| Formula | Space group | System | Functional | Remark | Result | lab value |
|---|---|---|---|---|---|---|
| WMoS4 (tungsten molybdenum sulfide) | Cm | freestanding sheet, layer count 1 | HSE12s | - | calculated direct band gap 2.085 eV | bulk WMoS4 (alloy, P63/mmc): smallest direct gap 1.85 eV (photoluminescence) |
| GeSi | R3 | neutral Ge antisite on the Si site (GeSi) (next to 4 Ge), supercell of 32 atoms | HSE06 hybrid DFT | - | calculated energy gap between occupied and unoccupied states 0.000 eV | - |
| BaSrBiAt | R3m | (11-20) surface, 5.0 Å film | PET-MAD-S 1.6 (machine-learned potential) | - | γ_surf 0.4 J m-2 | - |
| MgMnIn4S8 (magnesium manganese indium sulfide) | R3m | P substitutional on S (PS) (next to 3 In and 1 Mg), 1 of 16 replaced | r2SCAN meta-GGA | not the ground state | substitution energy E_sub 2.4 eV | - |
| α-O2Te | - | Li substitutional on Te (LiTe), 12.5% Li doping | HSE06 hybrid DFT | - | calculated widest gap in the density of states around EF 1.006 eV; calculated energy gap between occupied and unoccupied states 0.000 eV | undoped O2Te (α, P41212): optical gap 3.75 eV |
| Mg2Mo3O8 (magnesium molybdenum oxide) | P63mc | Sr substitutional on Mo (SrMo), 1 of 6 replaced | DFT (PBEsol) | doubtful: the reference from which the result counts may be unsound | substitution energy E_sub 1.2 eV | - |
| Mg14ZrNi intermetallic | P-6m2 | - | DFT (PBEsol) | - | N(E) within ~0.4 eV of EF 0.498 states/eV per atom | - |
| CoTe | P4/nmm | Ga substituting for Co, 1 in 16 | r2SCAN meta-GGA | doubtful: it includes the strain energy of another functional's geometry | substitution energy E_sub 0.1 eV | - |